PBE+D3 predicts that Cs2FCl (R-3m) (+1.2% biaxial strain in the (0001) plane) has a calculated smallest direct gap of 4.840 eV. hybrid DFT (HSE06) predicts that MgCdZnO3 (P-3m1) (+2% biaxial strain in the (11-20) plane, other dimensions held) has a calculated smallest direct gap of 2.350 eV. HSE06@PBE predicts that monoclinic Ga<sub>8</sub>Se<sub>7</sub>S (Cm) (sheared by +2.25% between the [100] and [010] axes) has a calculated smallest direct gap of 1.563 eV. GFN1-xTB (tight binding) gives trigonal SnSi<sub>7</sub>C<sub>8</sub> (P3m1) a calculated smallest direct gap of 2.740 eV. hybrid DFT (HSE06) gives tetragonal Hf<sub>2</sub>ZrTiO<sub>8</sub> (P-42m) a calculated smallest direct gap of 5.171 eV. rev-vdW-DF2 predicts that 2H-MoTe2 (P63/mmc) (+1% biaxial strain in the (0001) plane) has a calculated smallest direct gap of 0.950 eV. Experiment gives unstrained MoTe2 (P63/mmc) a smallest direct gap of 1.06 eV (spectroscopic ellipsometry). hybrid DFT (HSE06) gives orthorhombic Ti<sub>2</sub>SnGeO<sub>8</sub> (Cmm2) (cell parameters taken from Hf<sub>2</sub>SnGeO<sub>8</sub>) a calculated smallest direct gap of 3.070 eV. hybrid DFT (HSE06) gives a sheet of TiSn2S4Se2 a calculated smallest direct gap of 1.492 eV. HSE06@PBE predicts that monoclinic Ge<sub>2</sub>CO<sub>6</sub> (C2) has a calculated smallest direct gap of 5.801 eV. DFT (PBEsol) predicts that a sheet of ZrPI (+1% biaxial strain in its plane) has a calculated smallest direct gap of 1.859 eV. HSE06@PBE predicts that trigonal Ga<sub>7</sub>InP<sub>8</sub> (P3m1) has a calculated smallest direct gap of 1.703 eV. optB86b-vdW predicts that orthorhombic MgPb<sub>2</sub>S<sub>2</sub>Se (Imm2) has a calculated smallest direct gap of 1.127 eV.